DFT results

Calculations on Hg2Cd2STe3 (Pmmm) with MS2 (remark: doubtful: it includes the strain energy of another functional's geometry) yield a formation energy of -0.18 eV per atom. With hybrid DFT (HSE06), we obtain for hexagonal SrNiO<sub>3</sub> (P6<sub>3</sub>/mmc) (+2.4% (11-20) biaxial strain) a theoretical smallest direct gap of 3.214 eV, an energy relative to the unstrained cell of 10.26 meV/atom and a mean in-plane stress, positive in tension of 5.545 GPa. With DFT (r2SCAN), we obtain for Ag<sub>2</sub>HgSnSe<sub>2</sub>Te<sub>2</sub> (C2) (remark: doubtful: the gap is so narrow that the bands may be crossed or inverted) a theoretical smallest direct gap of 0.047 eV. With OFR2, we obtain for Ca<sub>5</sub>Au<sub>4</sub>Cd (P4/mmm) a theoretical band gap of 0.00 eV. Calculations on PtS (P42/mmc) (-0.75% biaxial strain in the (001) plane) with GFN1-xTB (tight binding) (remark: doubtful: it relaxed to a cell whose proportions differ from the given one's by over 8%) yield a volume of 18.5 Å³ per atom. In the lab, unstrained PtS (P42/mmc) shows a volume of 18.36 Å³/atom (diffraction). With rVV10, we obtain for C<sub>20</sub>H<sub>10</sub>N<sub>2</sub> (P-1) (under an applied pressure of 4 GPa) (remark: doubtful: the cell isn't fully relaxed) a hole mass (harmonic mean over directions) of 2.363 m_e. Calculations on RhCo<sub>2</sub>Ni<sub>2</sub>Al<sub>5</sub> (P4/mmm) with DFT (PBEsol) yield a lowest optical phonon at the zone centre (negative if imaginary) of 95.35 cm⁻¹. Calculations on keatite (SiO<sub>2</sub>) (P4<sub>3</sub>2<sub>1</sub>2) with DD-PBE0 yield a theoretical smallest direct gap of 10.15 eV. As measured, SiO2 (P42/mnm) has an optical gap of 8.75 eV (single crystal, 290 K, optical absorption threshold). With DFT (LDA), we obtain for VBAsO (P4/nmm) a density of states within about 0.2 eV of the Fermi level of 0.494 states/eV per atom, a spin polarisation near the Fermi level of 77.00 % and a largest spin moment on one atom of 2.181 μB. Calculations on Ca<sub>8</sub>CoNi<sub>3</sub> (Pm) with DFT (r2SCAN) yield a formation energy of -0.03 eV per atom. Calculations on V<sub>3</sub>C (Pnma) with r2SCAN+rVV10 yield a formation energy of -0.41 eV per atom. Calculations on C<sub>14</sub>H<sub>8</sub>Te<sub>2</sub> (P2<sub>1</sub>/c) with r2SCAN+D3(BJ) yield a shear modulus (Hill average) of 4.25 GPa, a Young's modulus (Hill average) of 10.98 GPa and a Poisson's ratio (Hill average) of 0.293. Calculations on C<sub>14</sub>H<sub>14</sub>I<sub>2</sub>N<sub>2</sub>OZn (P-1) with r2SCAN+D3(BJ) yield a formation energy of -0.20 eV per atom. With LDA+SOC, we obtain for fluorite-type PtSn<sub>2</sub> (+0.75% (111) biaxial strain) a theoretical band gap of 0.00 eV. With MACE-MPA-0 (machine-learned potential), we obtain for KNaSe (P4/nmm) a volume of 29.5 Å³ per atom. As measured, KNaSe (Pnma) has a volume of 28.00 Å³/atom (diffraction). With hybrid DFT (HSE06), we obtain for alpha-Y<sub>2</sub>Si<sub>2</sub>O<sub>7</sub> (P-1) (uniaxial [001] strain of -1%) a theoretical smallest direct gap of 6.683 eV.